With DFT (r2SCAN), we obtain for monoclinic Al2InN5Sc2 [C2/m] (+2% (001) biaxial strain, out-of-plane dimension fixed) an elastic strain energy of 12.77 meV atom⁻¹ and a mean in-plane stress (negative in compression) of 9.271 GPa. Calculations on La3Fe6Si2Ge [C2/m] with DFT (r2SCAN) yield a N(E) within ~0.4 eV of EF of 0.765 states/eV per atom, a spin polarization near the Fermi level of -20.90 %, a largest normal-mode wavenumber at the simulation cell's Brillouin-zone center of 386.1 cm^-1, a largest on-site spin moment of 2.250 μ_B and a mixing enthalpy with respect to R-3m LaFe2Si and R-3m LaFe2Ge of 0.384 meV atom⁻¹. Calculations on tetragonal Pt2SnSrZn [I-4m2] with DFT (PBEsol) yield an E_form of -0.69 eV atom⁻¹. Calculations on AlIn3S6 [Cm] with hybrid DFT (HSE06) yield a largest normal-mode wavenumber at the simulation cell's Brillouin-zone center of 495.7 cm^-1 and a mixing enthalpy with respect to I41md In2S3 and I41md Al2S3 of -2.806 meV atom⁻¹. With DFT (r2SCAN), we obtain for monoclinic CaF6Zr [C2/m] (remark: without LO-TO splitting) a highest optical phonon frequency at Γ of 629 cm^-1. In experiments on CaF6Zr (Fm-3m), the highest zone-centre phonon is 637 cm⁻¹ (powder, 295 K, micro-Raman). With PET-OMat-S (machine-learned potential), we obtain for trigonal OZn [P3m1] ((0001) biaxial strain, ε = -1.2%) an elastic strain energy of 2.493 meV atom⁻¹ and a mean in-plane stress (negative in compression) of -2.721 GPa. With DFT (r2SCAN), we obtain for trigonal Ag2BiGaO4 [P-3m1] an E_form of -0.93 eV atom⁻¹. Calculations on Ag2AuIn [R3m] (on the lattice of Ag2ZnIn) with LAK yield a N(E) within ~0.2 eV of EF of 0.304 states/eV per atom. Calculations on monoclinic AlGaIn2N3Sb [Pm] with DFT (LDA) (remark: doubtful: it includes the strain energy of another functional's geometry) yield an E_form of -0.25 eV atom⁻¹. With PET-OMAD-S (machine-learned potential), we obtain for cubic Laves phase Cr2Zr a VRH shear modulus G of 30.10 GPa, a Young's modulus (Voigt–Reuss–Hill average) of 85.19 GPa, an elastic modulus C11 of 203.9 GPa, an elastic modulus C12 of 148.4 GPa, an elastic modulus C44 of 31.78 GPa and a polycrystalline Poisson's ratio ν (Hill average) of 0.415. Calculations on rhombohedral AlF6La [R-3] with r2SCAN0 yield a calculated Eg (direct) of 10.59 eV. Calculations on cubic AlIrLiTa [F-43m] with DFT (r2SCAN) yield a hole conductivity effective mass (directional harmonic mean) of 0.299 m0.